Computed values

At the PBE level, Si substituting for Al (site 1 of 2) in AlF3 (space group Cmcm) (1 in 6) shows a lattice constant a of 7.088 Å, a cell length b of 12.34 Å, a lattice constant c of 7.336 Å, an average bond length at the dopant site (6 nearest neighbors) of 1.894 Å and a change in average atomic volume of 2.304 %.
According to PBE, In4PAsSb2 (space group R3m) (at a (0001) biaxial strain of -0.5%) has a lattice constant a of 4.471 Å and a lattice constant c of 44.29 Å.
According to PBE, an antimony substitutional on silicon (next to 3 C and 1 Si) in Ge3Si3C2 (space group R3m) (sublattice concentration 1/12) has a lattice constant a of 3.622 Å, a lattice constant c of 35.86 Å, an average bond length at the dopant site (4 nearest neighbors) of 2.458 Å and a change in average atomic volume of 3.590 %.
According to r²SCAN, AgInTe2 (space group R-3m) has a lattice constant a of 4.260 Å and a lattice constant c of 20.78 Å.
According to PBEsol, a tin substitutional on aluminum (next to 4 Co and 4 Ni) in IrCo2Ni2Al5 (space group R3m) (5% Sn-doped) has a lattice constant a of 4.096 Å, a lattice constant c of 25.09 Å, an average bond length at the dopant site (8 nearest neighbors) of 2.562 Å and a change in average atomic volume of 1.353 %.
At the r²SCAN level, a gallium substitutional on aluminum (site 3 of 6) in Ru4IrCu3Al6 (space group Amm2) (8.33% Ga-doped) shows a lattice constant a of 3.016 Å, a cell length b of 4.127 Å, a lattice constant c of 29.58 Å, an average bond length at the dopant site (14 nearest neighbors) of 2.759 Å and a change in average atomic volume of 0.153 %.
At the PBEsol level, Nb substituting for Ti in Heusler TiFe2Sn (space group Fm-3m) (25% Nb) shows a lattice constant a of 5.986 Å, an average bond length at the dopant site (8 nearest neighbors) of 2.596 Å and a change in average atomic volume of 1.404 %.
According to PBEsol, TaVC (space group P3m1) has a lattice constant a of 2.997 Å, a lattice constant c of 4.700 Å, a calculated density of 11.08 g/cm3, a mean nearest-neighbor separation of 2.079 Å and a minimum nearest-neighbour distance of 2.037 Å.
According to r²SCAN, spinel CdAl2O4 (space group Fd-3m) has a lattice constant a of 8.385 Å, a calculated density of 5.190 g/cm3, a mean nearest-neighbor separation of 1.965 Å and an average nearest-neighbor distance around O (CN = 4) of 1.983 Å.
According to PBEsol, CrFeB4 (space group P-6m2) has a lattice constant a of 2.778 Å and a lattice constant c of 6.941 Å.
At the PBE+D3(BJ) level, a hafnium substitutional on niobium in KNbCl6 (space group P21) (sublattice concentration 1/4) shows a lattice constant a of 6.809 Å, a cell length b of 10.10 Å, a lattice constant c of 6.809 Å, an average bond length at the dopant site (6 nearest neighbors) of 2.444 Å and a change in average atomic volume of 0.909 %.
According to PBE, a zirconium substitutional on hafnium (next to 6 N) in Hf3TaC2N2 (space group R-3m) (sublattice concentration 1/12) has a lattice constant a of 3.222 Å, a lattice constant c of 31.49 Å, an average bond length at the dopant site (6 nearest neighbors) of 2.298 Å and a change in average atomic volume of 0.230 %.
At the PBEsol level, Cu3Se2 (space group P-421m) shows a lattice constant a of 6.241 Å, a lattice constant c of 4.329 Å, a calculated density of 6.866 g/cm3, a mean nearest-neighbor separation of 2.419 Å and a minimum nearest-neighbour distance of 2.398 Å. Experimentally, it has a = 6.402, c = 4.276 Å (umangite, tetragonal) and a density of 6.59 g/cm³ (umangite, X-ray density).
At the PBEsol level, chalcopyrite BeSnP2 shows a lattice constant a of 5.372 Å, a lattice constant c of 10.82 Å, a calculated density of 4.034 g/cm3, a mean nearest-neighbor separation of 2.259 Å and a minimum nearest-neighbour distance of 2.174 Å.
According to PBEsol, a zinc substitutional on indium (site 2 of 2) in AgIn5Se8 (space group P-42m) (sublattice concentration 1/10) has a lattice constant a of 5.705 Å, a lattice constant c of 11.76 Å, an average bond length at the dopant site (4 nearest neighbors) of 2.472 Å and a change in average atomic volume of -1.831 %.
According to PBE, hexagonal Gd2O2S has a lattice constant a of 3.868 Å, a lattice constant c of 6.691 Å, a calculated density of 7.250 g/cm3, a mean nearest-neighbor separation of 2.434 Å and an average nearest-neighbor distance around S (CN = 6) of 2.920 Å. When Gd2O2S (P-3m1) is measured, a = 3.852 Å (powder XRD) and the density is 7.3 g/cm³ (Tb-activated phosphor).